Calculated properties

[DFT-r2SCAN] D011 nickel trialuminide: ρ = 4.05 g cm⁻³, E_hull (compound itself excluded from the hull) = -12 meV per atom, cohesive energy Ec = 4.27 eV per atom, DOS at EF = 0.26 per eV per atom; vs lab value: density 3.95 g/cm³ (ε)
[DFT-r2SCAN] ZnFe₃N [R-3m, No. 166] (remark: the magnetic order is undecided): max. atomic moment = 2.38 μB, net magnetization = 0.00 T, abs((N_↑ − N_↓)/(N_↑ + N_↓)) at EF = 0.0 %, min(E_non-FM) − EFM = -3 meV per magnetic atom; vs lab value: ZnFe3N (Pm-3m): saturation moment per atom 0.9576 μB (5 K, magnetometry)